DFT results

- Al2 Cu1 Ni1 Pt1 in P3m1, V_Cu^0 center, periodic cell with 30 atoms: AM05 electronic density of states near the Fermi level (within about 0.4 eV) 0.462 states/eV per atom
- ordered Sn0.75Ge0.25O in P21, 2D sheet, 1L nanosheet: PBE0@PBE (remark: doubtful) VBM depth below vacuum 6.1 eV
- iron(II) sulfide in P4/nmm, 2D sheet, 3L: LDA (remark: doubtful) electronic density of states near the Fermi level (within about 0.2 eV) 0.500 states/eV per atom
- ilmenite-type lithium niobate, (0001) slab, film thickness 9.4 Å: LDA (remark: doubtful: it includes the strain energy of another functional's geometry) surface energy 0.4 J m⁻²
- ferroelectric orthorhombic zirconia, (1 0 0) slab, film thickness 5.2 Å: GGA-PBE VBM depth below vacuum 7.3 eV
- Al2 N1 P1 in P3m1, (11-20) slab, film thickness 3.5 Å: GGA-PBE CBM depth below vacuum 3.1 eV
- Al8 Cu3 Pt1 Ta4 in Immm: GGA-PBE mean bond length at the Pt site for 12-fold coordination 2.831 angstrom
- SrCu2O3 in Pmmn, (100) surface, 4.0 Å film: r²SCAN surface energy 1.0 J m⁻²
- Al3 As1 Sb2 in P3m1, Sn_Al center (next to 1 As and 3 Sb), 1 out of 12: GGA-PBE substitutional energy 1.1 eV
- tellurium monoiodide, Se_I center (2-fold site) in a sheet, 1 out of 16: PBEsol+D3 (remark: doubtful) total spin magnetic moment of the cell 0.493 Bohr magnetons, maximum atom-resolved spin moment 0.096 Bohr magnetons
- orthorhombic tridymite (silica) in C2221, (1 1 0) slab, film thickness 4.3 Å: WC computed electronic band gap 5.7 eV; vs measured: bulk SiO2 (phase not stated): band gap = 9.0 eV (indirect)
- NaBiO2 in P21/m: SevenNet-0 (machine-learned potential) V/N 18 Å³ per atom; vs measured: NaBiO2 (C2/c): volume = 15.60 Å³/atom (diffraction)
- fluorite calcium fluoride, (3 1 1) slab, film thickness 9.7 Å: LDA CBM depth below vacuum 1.8 eV
- WC-type molybdenum phosphide, (11-20) slab, film thickness 9.7 Å: rev-vdW-DF2 work function 4.9 eV
- cuprostibite (dicopper antimonide), Cu_Sb^0 center, periodic cell with 24 atoms: PBE+D3(BJ) electronic density of states near the Fermi level (within about 0.4 eV) 0.335 states/eV per atom
- indium oxide in Pbcn, (1 0 0) slab, film thickness 4.0 Å: vdW-DF-C09 CBM depth below vacuum 5.2 eV; vs measured: In2O3 (Ia-3): electron affinity = 4.5 eV